DFT results

Compound  Space group  System  Theory  Remark  Result  experimental value
Ba₂SrAu₃In₉  #42  -  DFT-r2SCAN  -  crystal density 8.025 g/cc; mean nearest-neighbour distance 2.935 Å; lattice parameter a 6.729 Å; lattice constant b 20.13 Å; c lattice constant 12.14 Å; average bond length from Ba to its 16 closest atoms 3.747 Å  -
Ga3Al5N7P  P3m1  Cd substituting for Al (site 1 of 5), 1 in 15  DFT-HSE06  doubtful  total spin moment ms of the cell 0.000 μB; largest local magnetic moment (spin contribution) 0.000 μB  -
ordered ZnS₀.₅Te₀.₅  #160  Sb substituting for S (Sb_{S}) (site 1 of 2), sublattice concentration 1/8  DFT-HSE06  doubtful: it includes the strain energy of another functional's geometry  substitution energy 2.6 eV  -
CsAuS₂  #127  -  DFT-r2SCAN  -  volume per atom 30 Å3/atom  -
Mo4Co4GeSi3  C2  Ga substituting for Si (site 1 of 2), 1 in 9  DFT-r2SCAN  -  near-Fermi-level density of states (DOS, window half-width ≈ 0.4 eV) 0.669 states/eV per atom  -
Co₂PtPdSi₂  #99  -  PET-OMat-S (machine-learned potential)  -  ΔEf -0.6 eV per atom  -
Y₂Ge₃  #71  (001) slab, slab thickness = 4.2 Å  DFT-r2SCAN  -  mean nearest-neighbour distance 2.810 Å; slab thickness between the outermost nuclei 3.237 Å; shortest interatomic distance d_min 2.716 Å  -
PdAs₂O₆  #162  (112̄0) slab, slab thickness = 7.3 Å  DFT-r2SCAN  -  mean nearest-neighbour distance 1.816 Å; slab thickness between the outermost nuclei 6.600 Å; shortest interatomic distance d_min 1.702 Å  -
YScN₂  #12  (010) slab, slab thickness = 14.9 Å  DFT-PBEsol  -  ionization potential (IP) 3.0 eV  -
Au₅Zn₄Ge  #123  (101) slab, slab thickness = 9.4 Å  HSE12s  -  calculated band-gap energy 0.0 eV  -
GdScGe  #139  -  v2-sregTM  -  net spin moment 2.6 μ_B/atom  saturation moment per atom = 2.333 μB (approximate)
Nb₃MnSe₆  #182  -  DFT-PBEsol  doubtful: the average over energy may be far from the value at the Fermi level itself, and can even change the other way  spin polarization near the Fermi level 50.13 %  -
MgGaAlSeS2Te  P1  -  HSE06+BSE  -  refractive index at λ = 589 nm from the Bethe–Salpeter equation 2.712  -
Ta₆CuPd₃  #38  -  EAM (force field)  -  transverse elastic wave velocity in the polycrystal 1.831 km s⁻¹; elastic Debye temperature θD 238.7 K  -
Sr₂Au  #58  (001) slab, slab thickness = 6.7 Å  DFT-HSE06  doubtful: it includes the strain energy of another functional's geometry  surface formation energy 0.5 J m⁻²  -
Sc₂AgGa  #225  -  r²SCAN+SOC  -  near-Fermi-level density of states (DOS, window half-width ≈ 0.4 eV) 0.698 states/eV per atom  -